Computed values

formula & symmetry & functional & compressional wave velocity v$_{p}$ [km s⁻¹] & transverse sound speed c$_{T}$ [km s⁻¹] & Debye temperature θ$_{D}$ [K] & lab value \\
\hline
Laves phase CsBi2 & Fd-3m & r2SCAN+D3 & 2.44 & 1.22 & 121 & Debye temperature = 123 K (single crystal, calorimetric, low-temperature specific heat) \\
ZrSiS & No. 129 & revPBE+D3 & 7.42 & 4.50 & 582 & - \\
α-Ca & - & r2SCAN+D4 & 4.51 & 2.40 & 219 & longitudinal speed of sound = 4180 m/s (α (Cu type, fcc)), transverse speed of sound = 2.49 km/s, Debye temperature = 230 K (fcc) \\
PtHg & No. 123 & r²SCAN & 3.37 & 1.40 & 180 & PtHg (tetragonal, P4/mmm): Debye temperature = 206 K (from recoil-free fraction, in two-phase PtHg/Hg2Pt sample, 199Hg Mössbauer spectroscopy) \\
Tl$_{2}$Ba$_{2}$CaCu$_{2}$O$_{8}$ & No. 139 & revTPSS & 4.58 & 2.54 & 342 & Debye temperature = 255 K (calorimetric, low-temperature limit) \\
TmNi2B2C & I4/mmm & AM05 & 6.04 & 3.04 & 459 & TmNi2B2C (phase not stated): Debye temperature = 320 K (1.5 to 400 K, calorimetric, specific heat) \\
LuFe2O4 & R-3m & r2SCAN+U & 5.63 & 2.50 & 361 & - \\
GdRh$_{2}$Si$_{2}$ & No. 139 & rev-vdW-DF2 & 5.73 & 3.29 & 426 & - \\
α-Ti$_{3}$AlC$_{2}$ & - & revTPSS & 9.01 & 5.63 & 793 & longitudinal speed of sound = 8.88 km/s (polycrystal, ultrasonic pulse-echo), transverse speed of sound = 5440 m/s (312 MAX phase), Debye temperature = 758 K (polycrystal, from elastic constants, ultrasonic pulse-echo) \\
hexagonal ReB$_{2}$ & - & MS2 & 7.65 & 4.77 & 748 & Debye temperature = 731 K (hexagonal ReB2 type, 295 K, from elastic constants, resonant ultrasound spectroscopy) \\
trirutile NiTa$_{2}$O$_{6}$ & - & PBE+D3 & 6.09 & 3.20 & 463 & - \\
MnGeO3 & Pbca & r2SCAN+U & 5.87 & 3.10 & 446 & Debye temperature = 230 K (orthopyroxene (enstatite type), calorimetric, from heat capacity between 15.6 and 29 K); MnGeO3 (ilmenite structure, R-3): longitudinal speed of sound = 6.96 km/s (polycrystal), transverse speed of sound = 3.61 km/s (polycrystal) \\
orthorhombic CuTe & - & vdW-DF-cx & 2.89 & 1.65 & 192 & - \\
fcc Pd & - & revTPSS & 4.81 & 2.19 & 295 & longitudinal speed of sound = 4.68 km/s (polycrystal), transverse speed of sound = 1932 m/s, or 1.932 km/s (polycrystal, 293 K), Debye temperature = 275 K (fcc, calorimetric, approximate) \\
AlB2-type MnB2 & P6/mmm & r2SCAN+D4 & 8.90 & 5.62 & 917 & Debye temperature = 630 K (calorimetric, low temperature, acoustic modes only convention, low-temperature heat capacity) \\
gadolinium gallium garnet (Gd$_{3}$Ga$_{5}$O$_{12}$) & - & revPBE+D3 & 6.10 & 3.34 & 483 & longitudinal speed of sound = 6.4 km/s (garnet, single crystal, 293 K, Hill average of single-crystal constants, adiabatic, ultrasonic pulse), transverse speed of sound = 3.529 km/s (garnet, single crystal, 298 K, Hill average of single-crystal constants, adiabatic, ultrasonic pulse), Debye temperature = 515 K (garnet, from elastic constants) \\
NaV2O4 & C2/c & MS2 & 5.88 & 3.13 & 388 & - \\
CsCl-type GdRh & - & BLYP & 3.56 & 1.56 & 187 & Debye temperature = 198 K (CsCl type, polycrystal, calorimetric, heat pulse calorimetry) \\
rock-salt NbC & - & GGA-PBEsol & 8.79 & 5.24 & 771 & Debye temperature = 761 K (NaCl type, calorimetric) \\
NaBrO3 & P213 & rev-vdW-DF2 & 4.12 & 2.38 & 318 & longitudinal speed of sound = 4 km/s (298 K), transverse speed of sound = 2.235 km/s (cubic, single crystal, 298 K, Hill average of single-crystal constants, adiabatic, ultrasonic pulse), Debye temperature = 217 K (from elastic constants, BrO3 counted as one unit) \\
α-Ti$_{3}$SiC$_{2}$ & - & r2SCAN+D3 & 9.42 & 5.80 & 836 & longitudinal speed of sound = 9.19 km/s (at room temperature, by resonant ultrasound spectroscopy, on a polycrystal), transverse speed of sound = 5570 m/s (312 MAX phase), Debye temperature = 700 K \\
rutile CrO$_{2}$ & - & GGA-PBEsol & 9.14 & 4.90 & 760 & - \\
KF & Fm-3m & PBE+D3 & 4.72 & 2.66 & 324 & longitudinal speed of sound = 4.63 km/s (rock salt, polycrystal), transverse speed of sound = 2.548 km/s (NaCl structure, polycrystal, derived from elastic constants and density, VRH average), Debye temperature = 336 K (from elastic constants at 4.2 K) \\
zinc-blende GaSb & - & BLYP & 3.78 & 2.31 & 238 & longitudinal speed of sound = 4.26 km/s (298 K), transverse speed of sound = 2.52 km/s, Debye temperature = 266 K (zincblende, 300 K) \\
rhombohedral Sb$_{2}$Te$_{3}$ & - & rVV10 & 3.19 & 1.83 & 180 & longitudinal speed of sound = 2900 m/s (bulk reference value), transverse speed of sound = 1.75 km/s (polycrystal, 300 K, resonant ultrasound), Debye temperature = 160 K \\
CeNi2Al3 & P6/mmm & DFT-LDA & 6.20 & 3.58 & 476 & - \\
Mn5Si3-type Zr$_{5}$Si$_{3}$ & - & RPBE & 6.36 & 3.76 & 459 & Debye temperature = 434 K (calorimetric, low-temperature specific heat) \\
1T-NiTe2 & P-3m1 & r2SCAN+D3 & 3.49 & 1.92 & 215 & - \\
yttrium gallium garnet (Y$_{3}$Ga$_{5}$O$_{12}$) & - & GGA-PBEsol & 6.96 & 3.80 & 559 & Debye temperature = 585 K (garnet, from elastic constants) \\
rhombohedral Bi2Se3 & R-3m & PBE+D3 & 2.99 & 1.75 & 183 & Debye temperature = 182 K (0 K) \\
cubic Y2O3 & Ia-3 & r2SCAN+D4 & 6.88 & 3.63 & 490 & longitudinal speed of sound = 6.66 km/s (cubic, polycrystal, 298 K, resonance), transverse speed of sound = 3.712 km/s (polycrystal, 99.7% dense, ultrasonic), Debye temperature = 460 K (approximate) \\
LaCoGe$_{3}$ & No. 107 & MS2 & 5.00 & 2.86 & 360 & - \\